[DFT-PBEsol] rhombohedral ordered In0.5Al2.5N2Sb [R3, No. 146], lattice fixed to that of InAl5N4As2: calculated Eg = 0.00 eV
[PBEsol+DMFT] ilmenite-type lithium metaniobate, +0.5% equibiaxial strain in (0001): calculated Eg = 4.99 eV [observed: unstrained LiNbO3 (ferroelectric, R3c): optical gap 3.78 eV (direct, optical absorption)]
[evGW0@PBEsol] trigonal Sc2AlN3 [P-3m1, No. 164], -0.5% equibiaxial strain in (0001): calculated Eg = 1.58 eV
[HSE12s] tetragonal Zr2Ti2BiSb [I4mm, No. 107]: calculated Eg = 0.00 eV
[optB86b-vdW+U] orthorhombic dititanium trioxide [Immm, No. 71]: calculated Eg = 0.00 eV [observed: Ti2O3 (corundum, R-3c): band gap 0.1 eV (earlier experiment)]
[hybrid DFT (HSE06)] cubic Hf3Bi [Pm-3n, No. 223]: calculated Eg = 0.00 eV
[DD-r²SCANH] Ga3AlSbAs3 [Amm2]: calculated Eg = 1.08 eV
[hybrid DFT (HSE06)] cubic zinc dioxide, -3% equibiaxial strain in (001): calculated Eg = 4.37 eV [observed: ZnO2 (Pa-3): band gap 4.5 eV (nanostructure, optical measurement)]
[HSEsol+SOC] orthorhombic Ba2AuCu [Amm2, No. 38], lattice fixed to that of Ca2AuCu: calculated Eg = 0.00 eV
[optB86b-vdW] V3W5 [Im-3m], on the lattice of Nb3W5: calculated Eg = 0.00 eV
[DFT (r2SCAN)] tetragonal Ti2RuSi2 [P4/mbm, No. 127]: calculated Eg = 0.00 eV
[Hartree-Fock] rhombohedral Pb3PtS7Te [R3m, No. 160]: calculated Eg = 6.81 eV
[hybrid DFT (HSE06)] tetragonal MgIn2GeN4 [I-4, No. 82]: calculated Eg = 1.99 eV
[HSEsol] hexagonal Mo4Al3 [P6/mmm, No. 191], lattice fixed to that of Nb4Al3: calculated Eg = 0.00 eV
[hybrid DFT (HSE06)] tetragonal Ta2Ni [I4/mmm, No. 139]: calculated Eg = 0.00 eV [observed: Ta2Ni (C16, I4/mcm): band gap 0 eV (a metal, no gap)]
[MS1] YScCS [P-6m2]: calculated Eg = 0.27 eV